Calculated properties

* La1 N2 O1 Ta1 (space group Fmmm, #69), (110) facet, film 5.6 angstroms in thickness: WC E_vac − E_VBM 3.89 eV
* ordered Si0.5Ge0.5 (space group P-3m1, #164), (11-20) facet, hydrogen-terminated film, 7.9 Å thick: DFT-PBEsol E_vac − E_VBM 4.74 eV
* orthorhombic GeS (space group Pnma, #62), sheet, layer number N = 1: HSE06@PBE E_vac − E_VBM 5.43 eV; vs experimental value: GeS (orthorhombic (GeS-type, Pnma)): ionisation energy 5.7 eV (photoemission)
* hexagonal GaTe (space group P63/mmc), sheet, 4 layers: r²SCAN+D3(BJ) E_vac − E_VBM 4.81 eV; vs experimental value: GaTe (C2/m): ionisation energy 4.95 eV
* Pt3S2Se4 (space group C2/m), sheet, 1 layer: r²SCAN+D3(BJ)-ATM E_vac − E_VBM 6.17 eV
* Cd1 P4 (space group P2_1/c, #14), (010) facet, film 7.7 angstroms in thickness: revPBE+D3(BJ) (remark: doubtful: the cells may differ in a second way, such as a distortion that only some of them made, so their differences needn't come from the stated change) E_vac − E_VBM 4.76 eV
* Mg1 S2 Se2 Zn3 (space group P3m1, #156), (11-20) facet, film 4.0 angstroms in thickness: r²SCAN+D3(BJ)-ATM E_vac − E_VBM 6.41 eV
* S2 Sn1 (space group Fd-3m, #227), (001) facet, film 5.3 angstroms in thickness: DFT-PBE E_vac − E_VBM 5.94 eV; vs experimental value: S2 Sn1 (2H polytype, hexagonal layered, P-3m1): ionisation energy 6.44 eV (single crystal, (001) face, 300 K, XPS valence band and secondary electron cut-off)
* Al1 Ga2 Sb3 (space group P3m1, #156), (11-20) facet, film 8.8 angstroms in thickness: HSE06@PBE E_vac − E_VBM 4.95 eV
* ordered Sb2Se1.5Te1.5 (space group Cm, #8), sheet, layer number N = 1: HSE06+D3(BJ) (remark: doubtful) E_vac − E_VBM 5.66 eV
* CdZnS2 (space group P3m1), (11-20) surface, 7.9 Å film: PBEsol+D3(BJ) E_vac − E_VBM 6.26 eV
* Be2 Cd3 S4 Te1 (space group I-4m2, #119), (100) facet, film 3.9 angstroms in thickness: r²SCAN+D3(BJ) E_vac − E_VBM 4.54 eV